Simulation summary

WSnO5 (space group #107) by DFT-r2SCAN → volume per atom 19 Å³ per atom
Rb2Se3 (space group Cmc21), -2.25% uniaxial strain along [010] by RPBE → effective mass of electrons 0.47 m_e
θ-Al2O3 (space group C2/m) by DFT (LDA) → volume per atom 9 Å³ per atom; vs observed: volume 9.37 Å³/atom (diffraction)
Ca2RbAsSe (space group #119) by BLYP → theoretical direct gap Eg,dir 0.857 eV
Sb2Te3 (space group #166), (0001) plane strained biaxially by +1% by PBE+D3(BJ) → energy relative to the unstrained structure 1.335 meV per atom, mean biaxial stress (tension positive) 0.685 GPa
ferroelectric NbLiO3 (space group #161), (11-20) plane strained biaxially by -2.4% by PET-MAD-S 1.6 (machine-learned potential) → energy relative to the unstrained structure 9.338 meV per atom, mean biaxial stress (tension positive) -6.207 GPa
spinel In2CdS4, same cell size and shape as MgIn2S4 by DFT-PBEsol → hole effective mass mh* harmonically averaged over directions 0.906 m_e; vs observed: unstrained In2CdS4 (Fd-3m): hole mass 0.3 m_e
HgClI (space group #115) by LAK → effective mass of electrons 0.23 m_e
tetragonal SnK2Br6, (001) plane strained biaxially by -2.4% by DFT-PBE → volume per atom 35 Å³ per atom
Ni9Fe2Mn (space group #123), (110) plane strained biaxially by +3% by MEAM (force field) → volume per atom 12 Å³ per atom
ordered InP0.25As0.75 (space group #8) by PET-MAD-S 1.6 (machine-learned potential) → formation enthalpy -0.4 eV/atom
Ag2SrSi2 (space group #139), at 3 GPa by DFT-PBE → volume change -3.747 %